Computed values

| crystal | space group | system | functional | average volume per atom [A^3/atom] | measured |
|---|---|---|---|---|---|
| barium monosilicide (BaSi) | No. 63 | - | r2SCAN | 32 | volume 30.97 Å³/atom (diffraction) |
| Hg24Zn7RhSe32 | I-42m | - | r2SCAN+rVV10 | 27 | - |
| Cu2TiS4 | Imma | - | r2SCAN | 18 | - |
| Sr3Ge2O7 | No. 11 | - | r2SCAN+rVV10 | 16 | - |
| yttrium nickel copper silicide YNiCuSi2 | No. 119 | - | r2SCAN | 15 | - |
| CAs | No. 194 | without spin polarization | r2SCAN | 15 | - |
| lithium magnesium orthophosphate (LiMgPO4) | No. 62 | - | r2SCAN | 10 | volume 10.05 Å³/atom (diffraction) |
| Ba4Au7(BF4)F28 | P1 | - | r2SCAN | 16 | - |
| chekhovichite (Bi2Te2O5(TeO3)2) | - | - | r2SCAN | 16 | volume 15.40 Å³/atom (diffraction) |
| In2Ga3P3S3 | No. 25 | - | HSE06 | 23 | - |
| strontium orthoborate (Sr3(BO3)2) | No. 58 | - | r2SCAN | 15 | Sr3(BO3)2 (R-3c): volume 13.48 Å³/atom (diffraction) |
| Cs8Hg7RhH8F48 | No. 8 | - | r2SCAN | 16 | - |